Calculated properties

hafnium titanate (HfTiO$_{4}$) [I$\bar{4}$m2] | DFT (PBEsol) (remark: doubtful: it includes the strain energy of another functional's geometry) | enthalpy of formation: -3.3 eV per atom [measured: HfTiO4 (orthorhombic alpha-PbO2 type, disordered, Pbcn): formation enthalpy = -2034 kJ/mol, or -3.513 eV/atom (powder, 298 K, oxide-melt solution calorimetry with tabulated oxide enthalpies)]
NaCr$_{4}$Mn$_{3}$O$_{12}$ [Im$\bar{3}$] | PBE+U | enthalpy of formation: -2.1 eV per atom
BaC2 [P6/mmm] | r2SCAN meta-GGA (remark: doubtful) | enthalpy of formation: 1.2 eV per atom [measured: BaC2 (I4/mmm): formation enthalpy = -17.7 kcal/mol (298 K)]
FeCoNi$_{2}$B$_{4}$ [Cm] | DFT-LDA (remark: doubtful: it includes the strain energy of another functional's geometry) | enthalpy of formation: -0.4 eV per atom
Ba2NbSnO6 [P4/mmm] | DFT (PBEsol) | enthalpy of formation: -2.6 eV per atom
Pb$_{2}$SnHfO$_{6}$ [R3m] | DFT (PBE) | enthalpy of formation: -1.9 eV per atom
Co$_{5}$CdO$_{8}$ [F$\bar{4}$3m] | PBE+U | enthalpy of formation: -1.4 eV per atom
PtTe [R$\bar{3}$m] | PBE+D3(BJ) | enthalpy of formation: -0.3 eV per atom